DFT results

| Crystal | Space group | Method | E_form [eV/atom] | measured |
|---|---|---|---|---|
| Sb4P6Se18 | P21/c, monoclinic | r2SCAN+rVV10 | -0.18 | - |
| barium niobium oxide BaNb2O6 | Pmma, orthorhombic | r²SCAN | -3.08 | - |
| intermetallic CrFeCo4Al2 | R-3m, rhombohedral | r²SCAN | -0.29 | - |
| Ca5GeSi2 | I4/mcm, tetragonal | GGA-PBEsol | -0.58 | - |
| intermetallic Ba8In2Ga | C2/m, monoclinic | GGA-PBEsol | -0.27 | - |
| cesium barium bromide CsBaBr3 | R3c, rhombohedral | r2SCAN+rVV10 | -2.28 | - |
| cesium molybdenum nitride Cs10Mo6N15 | R-3c, rhombohedral | r²SCAN | -0.60 | - |
| cesium protactinium oxide Cs4PaO5 | I4, tetragonal | r²SCAN | -2.24 | - |
| NiTiTeO6 | P-31c | r2SCAN+U | -1.86 | - |
| silver iron vanadium oxide AgFe2V3O12 | P-1, triclinic | r2SCAN+U | -1.81 | - |
| barium gallium oxide BaGa4O7 | C2/c, monoclinic | HSE06 | -2.18 | - |
| Zn5SeS4 | I-4m2, tetragonal | r2SCANh | -1.00 | - |
| intermetallic Gd3Pd4 | R-3, rhombohedral | r²SCAN | -0.86 | formation enthalpy = -619.5 kJ/mol (powder, direct synthesis calorimetry) |
| barium manganese ruthenium oxide Ba3Mn2RuO9 | Cm, monoclinic | r2SCAN+U | -2.39 | - |
| CdAg2SiTeSe3 | Pc, monoclinic | HSE06 | -0.42 | - |
| intermetallic Co7Ni2 | P-31m, trigonal | r²SCAN | 0.01 | - |
| Bi4Sb3Te | Pm, monoclinic | r2SCAN+rVV10 | -0.01 | - |
| Ti8C2N3 | C2/m, monoclinic | r²SCAN | -1.32 | - |
| Ca2Cu2HfS5 | C2/m | r²SCAN | -1.58 | - |
| Mg2CdSe3 | Cmc21 | HSEsol | -1.18 | - |
| GeSe2 | I-42d, tetragonal | r²SCAN | -0.31 | GeSe2 (phase not stated): formation enthalpy = -0.311 eV/atom (298 K) |
| Y3SiO | Pnma, orthorhombic | r²SCAN | -1.63 | - |
| Sc2RuAu | Fm-3m | r²SCAN | -0.71 | - |
| tantalum boride Ta2B | I4/mcm, tetragonal | r²SCAN | -0.59 | - |
| Cu2SiS3 | P21/c, monoclinic | r²SCAN | -0.51 | - |
| δ-Ni3Sb | - | r²SCAN | -0.10 | formation enthalpy = -75.3 kJ/mol, or -0.195 eV/atom (δ) |
| intermetallic NiPd4Al | Cmmm, orthorhombic | r²SCAN | -0.44 | - |
| intermetallic YPtBi | F-43m, cubic | r2SCAN+rVV10 | -1.16 | - |
| cesium samarium copper sulfide CsSm2CuS4 | Cmcm, orthorhombic | r2SCAN+rVV10 | -1.92 | - |
| neodymium nitride Nd2N | R-3m, rhombohedral | vdW-DF-cx | -0.98 | - |
| lanthanum indium telluride La2InTe | R-3m, rhombohedral | r²SCAN | -1.17 | - |
| barium copper vanadium sulfide Ba2Cu3VS6 | C2/c, monoclinic | r2SCAN+rVV10 | -1.27 | - |